Simulation summary

Crystal; Space group; Theory; Calculated VBM–CBM gap [eV]; experimental value
KLiCd3S4; R3m; HSEsol; 2.36; -
SrMg2Bi2; P-3m1; HSE06 hybrid DFT; 1.07; -
alpha-germanium(II) selenide; Pnma; HSE06 hybrid DFT; 1.36; band gap = 1.16 eV (orthorhombic)
YIn3Cl6; P21/c; DD-r2SCANH with spin-orbit coupling; 4.20; -
LiV2H6; I4/mmm; HSE06 hybrid DFT; 0.00; -
SbPO3F2; P1; r2SCAN+D4; 5.12; -
TlTaCl6; F-43m; r2SCAN+rVV10; 2.88; -
NbSCl; R3m; r2SCAN+rVV10; 0.84; -
Cs3TaSnAs4; C222; r2SCAN meta-GGA; 0.98; -
Ra2LaTaO6; I4/m; r2SCANh; 4.84; -
Cs5Sc3Sb2Te10; C2/m; HSE06 hybrid DFT; 1.68; -
PdAuF5; P-1; HSE06 hybrid DFT; 2.21; -
Cd2OS; I-42d; HSE06 hybrid DFT; 1.32; -
SiPN3; P21; HSE06 hybrid DFT; 5.78; -
Sr2TaWO6; I4/m; HSE06 hybrid DFT; 0.56; -
K3Bi4Se8; R-3m; r2SCAN+rVV10; 0.00; -
NaBi3O4Cl2; Amm2; r2SCANh; 3.61; NaBi3O4Cl2 (alloy, I4/mmm): band gap = 3.04 eV (UV-vis diffuse reflectance)
thallium cadmium trichloride; Pnma; r2SCAN meta-GGA; 3.59; -
Cu4SiS4; P-43m; HSE06 hybrid DFT; 0.66; -
Ca3YBN4; C2/m; r2SCAN meta-GGA; 1.35; -
CsLaS2; R-3m; HSE06 hybrid DFT; 3.35; -
Rb2Ni3Se4; Fddd; HSE06 hybrid DFT; 1.84; -
BaSrHg2O4; Pnnm; r2SCAN meta-GGA; 2.87; -
SeOBrCl; P-1; r2SCAN+D4; 2.61; -
Na4Mo3S8; R3m; DFT-LDA; 0.31; -
NiMo2O6; P21212; HSE06 hybrid DFT; 1.85; -
PNH3Br3; P-1; r2SCAN+D4; 2.97; -
ilmenite-type magnesium metastannate; R-3; r2SCANh; 4.49; MgSnO3 (phase not stated): optical gap = 3.38 eV (film, direct allowed, spray-deposited from 1:1 Mg:Sn solution, annealed at 500 C, Tauc plot)
zirconium phosphite; P-3; r2SCAN+rVV10; 5.02; -
RbTlAg2I6; P1; HSE06 hybrid DFT; 1.70; -
Mn3PdB4; Pmmn; r2SCAN meta-GGA; 0.00; -
FeCo3H; Pm-3m; r2SCAN meta-GGA; 0.00; -